With r2SCAN meta-GGA, we obtain for SrTe3Ti [P6_3/mmc, #194] a formation energy of -1.10 eV per atom.
With GGA-PBE, we obtain for Hf2O8SiSn [I-4m2, #119] (remark: doubtful: it includes the strain energy of another functional's geometry) a formation energy of -2.67 eV per atom.
Calculations on GeMg2N4Si [Pc, #7] with WC (remark: doubtful: it includes the strain energy of another functional's geometry) yield a formation energy of -1.00 eV per atom.
With rev-vdW-DF2, we obtain for a two-dimensional (2D) nanosheet of IInPTa [P3m1, #156] (1L nanosheet) a formation energy of -0.23 eV per atom.
Calculations on LaTaO4 [Cmc21] with SevenNet-0 (machine-learned potential) yield a formation energy of -3.29 eV per atom.
Experiment gives PtGe (Pnma) a formation enthalpy of -91 kJ/mol (by direct synthesis calorimetry). With GGA-PBE, we obtain for MnP-type PtGe [Pnma] (remark: doubtful: it includes the strain energy of another functional's geometry) a formation energy of -0.45 eV per atom.
When TlI (Cmcm) is measured, the formation enthalpy is -30 kcal/mol. Calculations on TlI [Cmcm] with DFT-LDA (remark: doubtful: it includes the strain energy of another functional's geometry) yield a formation energy of -0.79 eV per atom.
With MACE-MPA-0 (machine-learned potential), we obtain for BaO12SrTe4 [Amm2, #38] a formation energy of -1.70 eV per atom.
With MACE-MPA-0 (machine-learned potential), we obtain for ordered Si2.5Ge0.5C2 [Imm2, #44] a formation energy of -0.01 eV per atom.
Measurements on PtPb (P63/mmc) find a formation enthalpy of -69 kJ/mol, or -0.36 eV per atom (give or take 0.034, by direct synthesis calorimetry). Calculations on PtPb [P63/mmc] with PET-MAD-S 1.6 (machine-learned potential) yield a formation energy of -0.30 eV per atom.
With GGA-PBEsol, we obtain for Cd2S6SeTeZn6 [Pm, #6] a formation energy of -0.65 eV per atom.
Calculations on Te8W3Zr [Pm, #6] with GGA-PBEsol (remark: doubtful: it includes the strain energy of another functional's geometry) yield a formation energy of -0.20 eV per atom.
With MACE-MPA-0 (machine-learned potential), we obtain for Hf2O8SnZr [P1, #1] a formation energy of -3.16 eV per atom.
With vdW-DF-cx, we obtain for Bi2InS2SbTe4 [Pm, #6] (remark: doubtful: it includes the strain energy of another functional's geometry) a formation energy of -0.30 eV per atom.
Calculations on HfSe4Si4Zr3 [I4mm, #107] with GGA-PBEsol yield a formation energy of -1.15 eV per atom.
With GGA-PBE, we obtain for Mg12CdAgIn2 [I4/mmm] a formation energy of -0.08 eV per atom.
With GGA-PBE, we obtain for AlAsGaInSb2 [Cm, #8] a formation energy of -0.18 eV per atom.
Calculations on AuCuSb2 [P-3m1, #164] with PET-OMat-S (machine-learned potential) yield a formation energy of -0.03 eV per atom.
With revPBE, we obtain for Pb4SSe2Te [I4/mmm, #139] a formation energy of -0.47 eV per atom.
With r2SCAN meta-GGA, we obtain for Ge2NiPd [Pmn2_1, #31] a formation energy of -0.31 eV per atom.
With GGA-PBEsol, we obtain for Ge2Ni2PdPtSi2 [Pm, #6] a formation energy of -0.50 eV per atom.
With GGA-PBE, we obtain for La3LuO4Cl4 [I4mm] a formation energy of -3.12 eV per atom.
Calculations on MgCdZnO3 [P3m1] with r2SCAN meta-GGA (remark: doubtful: it includes the strain energy of another functional's geometry) yield a formation energy of -1.87 eV per atom.
Calculations on a two-dimensional (2D) nanosheet of Ge3SSeTe [P3m1, #156] (1L nanosheet) with rev-vdW-DF2 yield a formation energy of -0.10 eV per atom.